Calculations on ordered Ba0.5Ca0.5Te (space group P4/mmm, No. 123) with r²SCAN-L yield an enthalpy of formation of -1.9 eV atom⁻¹. Calculations on RbBrF2 (space group P63/mmc, No. 194) with GGA-PBEsol yield a calculated Eg^dir of 2.849 eV. Calculations on ordered GeS0.2Se0.2Te0.6 (space group Cm, No. 8) (+2% (001) biaxial strain) with HISS+SOC yield a calculated Eg^dir of 1.287 eV, an elastic strain energy of 3.331 meV/atom and an average in-plane stress (tensile positive) of 1.006 GPa. In experiments on unstrained KTaO3 (Pm-3m), the smallest direct gap is 4.35 eV (single crystal, spectroscopic ellipsometry). Calculations on KTaO3 (space group Pm-3m) (+1.5% biaxial strain in the (110) plane, other dimensions held) with DD-r²SCANH yield a calculated Eg^dir of 4.492 eV. With AM05, we obtain for Zn2PAt (space group I-42d) (remark: doubtful: it includes the strain energy of another functional's geometry) an enthalpy of formation of -0.3 eV atom⁻¹. Calculations on CaPbCdO2I2 (space group Cm, No. 8) with MS-B86bl yield a calculated bandgap energy of 3.0 eV. Calculations on Nb2WMo2 (space group I4/mmm, No. 139) with r²SCAN yield a unit-cell parameter a of 3.203 angstrom, a unit-cell parameter c of 16.12 angstrom, a theoretical density of 11.28 g/cm³ and an average nearest-neighbor distance ⟨dNN⟩ of 2.758 angstrom. In the lab, unstrained TiRh3 (Pm-3m) shows a volume of 13.96 Å³/atom (diffraction). With HSE03, we obtain for TiRh3 (space group Pm-3m, No. 221) (uniaxial [111] strain of -1.5%) a volume of 14 Å3/atom. With r²SCAN+D4, we obtain for InGaZnO4 (space group Imma) an enthalpy of formation of -1.9 eV atom⁻¹. With r²SCAN, we obtain for NbIr7 (space group Fm-3m, No. 225) (in the unit cell of ZrIr7) an average nearest-neighbor distance ⟨dNN⟩ of 2.756 angstrom and a Nb-site bond length averaged over the 12 nearest neighbours of 2.756 angstrom. Experiment gives Li2S (Fm-3m) a density of 1.66 g/cm³ (given as specific gravity). With r²SCAN, we obtain for lithium sulfide (space group Pnma, No. 62) a unit-cell parameter a of 6.291 angstrom, a unit-cell parameter b of 3.802 angstrom, a theoretical density of 1.766 g/cm³, a shortest S–neighbor distance in the first coordination shell of 2.400 angstrom and a longest center-to-vertex distance in the S coordination polyhedron of 2.876 angstrom. Experimentally, GaAs (F-43m) has a volume of 22.59 Å³/atom (diffraction). With AM05, we obtain for gallium arsenide a volume of 23 Å3/atom. With PET-OMat-S (machine-learned potential), we obtain for ordered LaCu2Zn0.5Hg1.5 (space group C222, No. 21) a Voigt–Reuss–Hill shear modulus of 16.38 GPa, a VRH Young's modulus of 45.66 GPa, a highest zone-center phonon frequency of the computed cell of 212.9 1/cm, a mixing energy relative to LaCu2Zn2 and LaCu2Hg2 in the I4/mmm structure of 1.278 meV/atom, a Poisson's ratio (Voigt–Reuss–Hill average) of 0.393 and a longitudinal sound velocity vl (polycrystalline) of 3.121 km s⁻¹. With PET-OMat-S (machine-learned potential), we obtain for Cd5HgSTe5 (space group P3m1, No. 156) (remark: without LO-TO splitting) a highest-frequency Γ mode without LO–TO splitting of 251 1/cm. Calculations on ordered BeS0.2Te0.8 (space group R3m, No. 160) (+2% (10-10) biaxial strain) with SevenNet-l3i5 (machine-learned potential) yield an elastic strain energy of 4.948 meV/atom and an average in-plane stress (tensile positive) of 1.826 GPa. With PET-MAD-S 1.6 (machine-learned potential), we obtain for Pb5CdSe3Te3 (space group P3m1) a single-crystal elastic constant C44 of 27.69 GPa, a Poisson's ratio (Voigt–Reuss–Hill average) of 0.336, a longitudinal sound velocity vl (polycrystalline) of 2.905 km s⁻¹, a polycrystalline transverse sound velocity of 1.444 km s⁻¹ and a Debye temperature from elastic constants of 153.6 K. With GAM, we obtain for Sn3InO (space group Pm-3m) an electronic density of states near the Fermi level (within about 0.2 eV) of 0.397 states/eV per atom. With GGA-PBEsol, we obtain for Na2MgSiTe4 (space group I-42m) (remark: doubtful) an ε∞ (isotropic average) of 8.079 and an isotropically averaged refractive index n(λ → ∞) of 2.842. With HSE, we obtain for LaZnGe (space group Imma, No. 74) (remark: doubtful: it includes the strain energy of another functional's geometry) an enthalpy of formation of -0.7 eV atom⁻¹. Calculations on Mo3WO12 (space group Pm) with HSE yield an enthalpy of formation of -1.9 eV atom⁻¹. Calculations on Ti4PdHg (space group P4/mmm, No. 123) with GGA-PBEsol yield a single-crystal elastic constant C33 of 152.1 GPa, a single-crystal elastic constant C44 of 90.62 GPa, a Poisson's ratio (Voigt–Reuss–Hill average) of 0.320, a longitudinal sound velocity vl (polycrystalline) of 5.072 km s⁻¹, a polycrystalline transverse sound velocity of 2.610 km s⁻¹ and a Debye temperature from elastic constants of 341.1 K. Calculations on ordered In0.5Ga0.5P0.75Sb0.25 (space group Cmm2, No. 35) with r²SCAN yield a harmonic average of the effective mass of holes over crystal directions of 0.120 m₀, a Voigt–Reuss–Hill shear modulus of 38.12 GPa, a VRH Young's modulus of 96.22 GPa, a Poisson's ratio (Voigt–Reuss–Hill average) of 0.262 and a Vickers hardness (empirical model) of 5.756 GPa. Calculations on Sc2C3N6 (space group C2/m, No. 12) with HSE yield a calculated bandgap energy of 2.9 eV. Calculations on KY2F7 (space group Cmmm, No. 65) with DFT-LDA yield a calculated Eg^dir of 6.414 eV. Calculations on AgAl7 (space group Cmmm, No. 65) (in the unit cell of CuAl7) with r²SCAN+D3(BJ)+SOC yield an electronic density of states near the Fermi level (within about 0.2 eV) of 0.300 states/eV per atom. Calculations on ordered Ge0.5Si0.5NbSb (space group P-4m2, No. 115) with PET-OMat-S (machine-learned potential) yield a single-crystal elastic constant C44 of 88.86 GPa, a Poisson's ratio (Voigt–Reuss–Hill average) of 0.243, a longitudinal sound velocity vl (polycrystalline) of 5.386 km s⁻¹, a polycrystalline transverse sound velocity of 3.140 km s⁻¹ and a Debye temperature from elastic constants of 388.3 K. With PET-OMAD-S (machine-learned potential), we obtain for Mg6Ga2N (space group Fm-3m, No. 225) a volume of 18 Å3/atom. With PET-MAD-S 1.6 (machine-learned potential), we obtain for ordered Mg0.5Zn0.5S0.75Te0.25 (space group P3m1, No. 156) a single-crystal elastic constant C44 of 18.35 GPa, a Poisson's ratio (Voigt–Reuss–Hill average) of 0.320, a longitudinal sound velocity vl (polycrystalline) of 4.899 km s⁻¹, a polycrystalline transverse sound velocity of 2.519 km s⁻¹ and a Debye temperature from elastic constants of 293.8 K. Calculations on Cs2HgPo2 (space group C2/m, No. 12) (uniaxial [001] strain of +1%) with GGA-PBEsol yield an ε∞ (isotropic average) of 6.037. With HSE, we obtain for cesium tellurate (space group I4/mmm, No. 139) a calculated Eg^dir of 3.668 eV, a harmonic average of the effective mass of holes over crystal directions of 1.627 m₀, a Voigt–Reuss–Hill shear modulus of 22.88 GPa, a VRH Young's modulus of 53.11 GPa, a single-crystal elastic constant C11 of 148.8 GPa and a single-crystal elastic constant C12 of 16.74 GPa. Experiment gives unstrained ScN (Fm-3m) a volume of 10.94 Å³/atom (diffraction). With HSE, we obtain for rock-salt scandium nitride (space group Fm-3m, No. 225) (-1.5% (110) biaxial strain) a volume of 11 Å3/atom. Calculations on Ti2FeIr2NiAl2 (space group P-4m2) with HSE yield a volume of 13 Å3/atom.